Simulation summary

Formula & Space group & System & Theory & Remark & Result & measured \\
\hline
ZrGeO4 & I41/amd & -0.5% biaxial strain in the (001) plane & DD-r2SCANH & - & calculated lowest direct bandgap 7.424 eV & - \\
ordered Rb$_{0.8}$Li$_{0.2}$H & R-3m & - & evGW@r2SCAN & - & calculated lowest direct bandgap 6.095 eV & - \\
BeCd$_2$Zn$_2$Te$_5$ & R3m & on the lattice of BeHg2Zn2Te5 & r2SCAN & - & calculated lowest direct bandgap 1.410 eV & - \\
Al4As3Sb & R3m & on the lattice of Ga4As3Sb & HSE06 & - & calculated lowest direct bandgap 1.533 eV & - \\
SrPb$_4$Se$_5$ & Immm & on the lattice of SrSn4Se5 & optB88-vdW & - & calculated lowest direct bandgap 0.828 eV & - \\
Al6PAs5 & P-4m2 & at 3 GPa & TM & - & calculated lowest direct bandgap 1.356 eV & - \\
Li$_2$HgSnSeTe$_3$ & Cm & - & GW (G₀W₀@r2SCAN) & - & calculated lowest direct bandgap 1.520 eV & - \\
ordered Si$_{0.5}$Ge$_{0.5}$ & Pmma & - & PBEsol & - & calculated lowest direct bandgap 0.482 eV & - \\
LuSbO$_4$ & I4$_1$/a & - & WC & - & calculated lowest direct bandgap 2.366 eV & - \\
Sr$_2$AuO$_2$Br & R-3m & - & AM05 & - & calculated lowest direct bandgap 2.612 eV & - \\
RbKAgTiOF$_5$ & Imm2 & - & PBEsol & - & calculated lowest direct bandgap 2.470 eV & - \\
PdP$_2$O$_6$ & Pmna & +3% uniaxial strain along [100], other dimensions held & HSE06 & - & calculated lowest direct bandgap 3.902 eV; strain energy per atom 6.015 meV atom⁻¹; uniaxial stress (tension positive) 4.519 GPa & - \\
zinc germanate & Imma & on the lattice of Zn2SiO4 & r2SCAN+D3(BJ) & - & calculated lowest direct bandgap 2.050 eV & unstrained Zn2GeO4 (R-3): band gap = 4.4 eV (powder, diffuse reflectance) \\
TaPtGa & F-43m & - & vdW-DF-C09 & - & calculated lowest direct bandgap 0.979 eV & - \\
anticotunnite lithium oxide & - & -1% uniaxial strain along [010] & r2SCAN & - & calculated lowest direct bandgap 6.673 eV & - \\
InCuHgSiS$_4$ & I-4 & on the lattice of AgCuHgSiS4 & HSE06 & doubtful & calculated lowest direct bandgap 0.994 eV & - \\